formula, space group, case, theory, remark, result, observed
GaO6Sc3, No. 146, +2% biaxial (0001) strain at constant perpendicular cell length, rev-vdW-DF2, -, harmonic average of the effective mass of holes over crystal directions 1.227 m_e, -
cubic ClCsO4, -, -0.5% [110] uniaxial strain, DFT-PBE, without LO-TO splitting, highest phonon wavenumber at q = 0 (without LO–TO splitting) 1014 cm^-1, -
GeO2, No. 194, -, DFT (LDA), -, average volume per atom 19.9 Å3/atom, GeO2 (P42/mnm): volume = 9.26 Å³/atom (diffraction)
γ-H2Mg, No. 60, ε_biax = -2% in the (001) plane, TPSS, -, harmonic average of the effective mass of holes over crystal directions 1.504 m_e, -
BiCa2O6Ta, No. 14, -, PBE0, -, computed smallest direct gap 1.605 eV, -
ferroelectric LiNbO3, R3c, started as Cc, DFT-PBE, -, average volume per atom 10.9 Å3/atom, "volume = 10.62 Å³/atom (293 K, diffraction)"
ordered Ga0.5Al0.5N, No. 156, ε_biax = +0.8% in the (0001) plane, DFT (LDA), -, average volume per atom 10.8 Å3/atom, -
PbO, -, "sheet, +1% biaxial strain in its plane", AM05, -, electron affinity (EA) 1.72 eV, -